First-principles data

Q: What does SevenNet-l3i5 (machine-learned potential) give for a substitutional mercury impurity at the gallium site (Hg<sub>Ga</sub>) in GaAl (space group R-3m) (site fraction 1/25) (remark: doubtful: it relaxed to a cell whose proportions differ from the given one's by over 8%)?
A: The substitutional energy is 0.3 eV.

Task: estimate the HSE06@PBE result for a sheet of Sn3SSe5 (space group R3) (2 layers).
Answer: calculated bandgap 1.4 eV
Experiment gives bulk Sn3SSe5 (alloy, P-3m1) an optical gap of 1.41 eV (300 K, piezoreflectance).

Q: What does HSE06 hybrid DFT give for the GeSe<sub>2</sub>(1 1 0) surface (space group I-42d) (10.7 Å slab)?
A: The calculated bandgap is 2.3 eV.
When bulk GeSe2 (amorphous) is measured, the optical gap is 2.2 eV (optical absorption).

Task: estimate the DFT (PBEsol) result for a neutral missing tin atom (V<sub>Sn</sub>) in SnGe (space group P6<sub>3</sub>mc) (calculated in a cell of 36 atoms).
Answer: average outward displacement of the defect's nearest neighbors -0.576 angstrom and maximum host-atom displacement Δr<sub>max</sub> 0.684 angstrom

Task: estimate the LAK result for TiPtSSe<sub>3</sub> (space group C2/m) (remark: doubtful: the gap is so narrow that the bands may be inverted).
Answer: m<sub>e</sub>* 0.37 m_0

Q: What does SevenNet-l3i5 (machine-learned potential) give for CoCu<sub>3</sub>Sn<sub>4</sub> (space group P-3m1)?
A: The volume per atom is 19 Å³ per atom.

Q: What does DFT (PBE) give for a 2D slab of litharge (PbO) (1-layer)?
A: The ionisation energy is 4.6 eV.

Task: estimate the BLYP result for the rock-salt ScS(1 1 0) surface (14.6 Å slab).
Answer: electron work function 2.5 eV

Task: estimate the DFT-LDA result for a substitutional cobalt impurity at the chromium site (Co<sub>Cr</sub>) in HfZr<sub>2</sub>CrN<sub>4</sub> (space group R3m) (site fraction 1/4).
Answer: electronic density of states near the Fermi level (within about 0.4 eV) 0.304 states/eV per atom, spin polarisation near the Fermi level -21.59 %, total magnetic moment per cell 8.862 Bohr magnetons and maximum spin magnetic moment on a single atom 2.084 Bohr magnetons

Task: estimate the DFT (PBEsol) result for the FeSbS(0 1 0) surface (space group P2<sub>1</sub>/c) (5.8 Å slab) (remark: doubtful).
Answer: CBM depth below vacuum 4.7 eV

Q: What does PBEsol+D3(BJ) give for the InSe(0 0 1) surface (space group Pnnm) (10.3 Å slab) (remark: doubtful)?
A: The calculated bandgap is 0.5 eV.
In the lab, bulk InSe (layered bulk crystal, polytype not specified, R3m) shows a band gap of 1.35 eV (optical transmission).

Task: estimate the DFT (PBEsol) result for the In<sub>5</sub>As<sub>3</sub>Sb<sub>2</sub>(1 0 0) surface (space group I-4m2) (6.7 Å slab).
Answer: ionisation energy 4.6 eV